Computed values

| compound | symmetry | case | method | remark | result | experiment |
|---|---|---|---|---|---|---|
| Ruddlesden–Popper Sr4Ti3O10 | - | P in an interstitial position | r²SCAN | with one O atom pushed out of its site | binding energy of one added P atom -3.74 eV; volume that one added P atom takes up 23.7 Å³ | - |
| CaBiO2Cl | P21/m | (20-1) surface | r²SCAN | - | surface energy 0.41 J/m2 | - |
| MgF2 | Pbcn | interstitial Al | the study of a defect (r2SCAN, against HSE06's band edges) | - | defect's formation energy in mid-gap, under the growth that favours it -0.96 eV; interstitial's formation energy in mid-gap, from its element -0.96 eV | - |
| Y3Al4 | Immm, #71 | - | r²SCAN | the magnetic order is undecided | net magnetic moment 0.14 μB/atom | - |
| VPt8 | I4/mmm, #139 | - | r²SCAN | the magnetic order is undecided | net magnetic moment 0.02 μB/atom | - |
| Sr6Ca7 | R-3m, #166 | - | r²SCAN | - | bulk modulus 15 GPa | - |
| Sr2LaSbO6 | P21/c | - | r²SCAN | - | formation energy -2.85 eV/atom | - |
| Zn3WN4 | Pmn21, #31 | - | QSGW with the vertex | - | band gap by QSGW with the vertex 4.25 eV; least direct gap by QSGW with the vertex 4.48 eV | band gap = 4.0 eV (powder, diffuse reflectance) |